Calculations on Mg₂RhH₇ (magnesium rhodium hydride) (space group Fm3̄m) with DFT (r2SCAN) yield a net magnetic moment μ of 0.00 μB/atom.
Measurements on Ti3SiC2 (P63/mmc) find a volume of 12.06 Å³/atom (diffraction). Calculations on Ti₃SiC₂ (space group P6₃/mmc) with DFT (r2SCAN) yield a mean atomic volume of 12.0 Å^3/atom.
With DFT (PBEsol), we obtain for Ba₂Ru₂AuB₂ (barium ruthenium gold boride) (space group I4/mmm) a mean atomic volume of 20.9 Å^3/atom.
With G0W0 from r2SCAN (with r2SCAN's spin-orbit coupling added), we obtain for Na₂LiI₅ (sodium lithium iodide) (space group P3̄m1) a computed direct QP gap (G₀W₀+SOC) of 3.14 eV and a computed energy of the minimum direct gap above E_g in G₀W₀ with SO coupling of 0.00 eV.
Experimentally, PbSO4 (Pnma) has a cohesive energy of 2390.4 kJ/mol (standard enthalpy of atomisation at 298 K). Experimentally, PbSO4 (anglesite, Pnma) has a density of 6.324 g/cm³ (298 K, X-ray cell volume). Calculations on PbSO4 (space group I41/a) with DFT (r2SCAN) yield a calculated density of 6.34 g/cm3 and a cohesive energy of 4.41 eV atom⁻¹.
Calculations on TlSbS2 (space group C2/c) with r2SCAN, of the electrons alone, at long wavelengths yield a birefringence magnitude of 0.655 and an index of refraction (n) of 3.027.
With DFT (PBEsol), we obtain for Li₂Y₂S₃ (lithium yttrium sulfide) (space group R3̄m) a computed bandgap of 0.00 eV.
With DFT (r2SCAN), we obtain for K2Be(CO3)2 (space group C2) an ε_∞ of 2.21, a frequency of the lowest-lying optical mode of 75 cm-1, an ω_max(Γ) with LO–TO splitting of 1616 cm-1 and an inverse effective dielectric constant (1/ε_∞ − 1/ε_0) of 0.263.
Calculations on Ba₅Hf₃Sb₂O₁₅ (space group P4/nmm) (NSP calculation) with DFT (r2SCAN) yield a computed smallest direct band-gap energy E_g,dir of 2.75 eV.
Experimentally, HgGa2S4 (I-4) has a band gap of 2.84 eV (defect chalcopyrite, 298 K). Calculations on defect chalcopyrite HgGa₂S₄ (start: r²SCAN) with GW (G0W0 from r2SCAN) yield a computed bandgap of 3.04 eV.
With DFT (r2SCAN), we obtain for KTaMoO₆ (potassium tantalum molybdenum oxide) (space group R3m) (gap: G0W0, wavelength: 285, thickness: 500) a computed Kane energy at the minimum direct band gap of 0.10 eV.
Calculations on LiZn₂Cl₅ (lithium zinc chloride) (space group P2₁) with r2SCAN+rVV10 yield a largest squared coupling factor of the longitudinal thickness mode of 6.4 %, a maximum longitudinal piezoelectric coefficient d_33 of 12.9 pC/N, a maximum longitudinal piezoelectric constant e_33 of 0.29 C m⁻², a largest transverse piezoelectric stress coefficient e31,f of a film clamped in plane of 0.25 C m⁻², a g_33,max of 280.0 mV m/N and a maximum piezoelectric energy-harvesting FOM (e31,f)²/(ε_0ε_r) of 1.3 GPa.
With strained cells' stresses (r2SCAN+rVV10), we obtain for SnSe₂ (tin selenide) (space group Pmc2₁) (temperature: 300, bands: hse06, carriers: electrons, doping: 19) an AMSET input longitudinal modulus of 32 GPa.
Calculations on Zn₇Sb₂ (zinc antimonide) (space group R3̄m) with r2SCAN+rVV10 yield a spectrally averaged (700–1350 nm) volume-normalised absorption of a small nanosphere in water of 1.3 μm² per μm³ and a spectrally averaged (400–700 nm) volume-normalised absorption of a small nanosphere in water of 7.1 μm² per μm³.
Calculations on In₅Te₆Cl₃ (space group Pm) with r2SCAN+rVV10 yield an electron effective mass of 0.30 m₀.
Calculations on La₄O₅S (space group P3̄m1) with DFT (r2SCAN) yield a bulk elastic modulus of 114 GPa.
Calculations on intermetallic YNi₂Zn (space group Fm3̄m) with r2SCAN, from the optical spectrum yield a Drude plasma frequency of 6.05 eV.
Calculations on CsCuIn₂S₄ (cesium copper indium sulfide) (space group I4̄m2) with r2SCAN+rVV10 yield a calculated density of 4.62 g/cm3, a ΔE vs. competing phases of 24 meV atom⁻¹ and a cohesive energy of 3.71 eV atom⁻¹.
With hybrid DFT (HSE06), we obtain for ordered MgSn₀.₅Ge₀.₅P₂ (space group I4̄2m) a computed bandgap of 1.27 eV.
With DFT (PBEsol), we obtain for ZrGe₃ (zirconium germanide) (space group Cmcm) a logarithmic average phonon frequency ω_log of 17.0 meV, a defect-free London length λ_L of 57 nm, a ξ_0 (clean limit) of 3556 nm and an electron–phonon coupling constant times mean square phonon energy of 141 meV².
With hybrid DFT (HSE06), we obtain for ZnCN₂ (space group I4̄m2) a computed smallest direct band-gap energy E_g,dir of 4.97 eV.
Calculations on Rb₂Zr₃Se₅ (rubidium zirconium selenide) (space group P3̄m1) with r2SCAN+rVV10 yield a mean atomic volume of 25.4 Å^3/atom.
With r2SCAN+rVV10, we obtain for KTi2TaS6 (space group P-31m) a calculated density of 3.56 g/cm3, a ΔE vs. competing phases of 21 meV atom⁻¹, a cohesive energy of 5.27 eV atom⁻¹ and a D(E_F) of 0.43 per eV per atom.
Calculations on SrP5 (space group P21/m) with DFT (r2SCAN) yield a maximum zone-center phonon frequency without the nonanalytic correction of 500 cm-1, a frequency of the lowest-lying optical mode of 79 cm-1 and a root-mean-square vibrational frequency of 285 cm-1.
Calculations on Rb₂Se (rubidium selenide) (space group Pnma) with DFT (r2SCAN) yield a formation energy of -1.25 eV atom⁻¹.
Calculations on ThCr2Si2-type LuIr2Si2 (space group I4/mmm) with DFT (r2SCAN) yield a width of the photon-energy range with indefinite permittivity of 0.00 eV, a C* of 6, a L* of 75, a red–green coordinate a* of 5, a b* component in CIE L*a*b* color space of 4 and a lowest of the three principal plasma energies of 4.00 eV.
Calculations on intermetallic MgTi₂Rh₂Sn₂ (space group I4̄2d) with DFT (r2SCAN) yield a computed bandgap of 0.88 eV.
With HSE06+D3, we obtain for ZrSe₂S (space group P2₁/m) a computed smallest direct band-gap energy E_g,dir of 1.20 eV, a calculated density of 5.42 g/cm3 and a ΔE vs. competing phases of 39 meV atom⁻¹.
With Boltzmann equation in PET-MAD, on a structure that the potential relaxed and DFT didn't, we obtain for BaPdF₆ (barium palladium fluoride) (space group R3̄) (temperature: 300) an orientationally averaged κ_ph at room temperature from the BTE with MLIP force constants of 2.74 W m-1 K-1, a maximum directional lattice thermal conductivity κ_lat at room temperature (BTE with MLIP force constants) of 3.85 W m-1 K-1, a phonon thermal conductivity κ_ph in the direction where it is lowest, from the Boltzmann equation with an ML potential at room temperature of 2.19 W m-1 K-1, a ratio of largest to smallest principal lattice thermal conductivity at room temperature from the phonon Boltzmann equation with a machine-learnt potential of 1.76, a mean phonon thermal conductivity κ_ph at room temperature for isotopically pure material (Boltzmann transport, machine-learned force field) of 2.77 W m-1 K-1 and an average phonon linewidth as a percentage of frequency at room temperature from a BTE calculation with a machine learning potential (MLP) of 2.7 %.
Calculations on LiYSeCl2 (space group Cmcm) with DFT (r2SCAN) yield a mean atomic volume of 22.0 Å^3/atom.
With r2SCAN, on the structure from HSE06, of the electrons alone, at long wavelengths, we obtain for Li2TiO3 (space group C2/m) a r2SCAN refractive index of 2.082 and a r2SCAN birefringence of 0.325.
With DFT (r2SCAN), we obtain for intermetallic ThMn₃Al₂ (space group Cmmm) a calculated density of 6.92 g/cm3, a ΔE vs. competing phases of -16 meV atom⁻¹, a cohesive energy of 4.10 eV atom⁻¹ and a D(E_F) of 0.76 per eV per atom.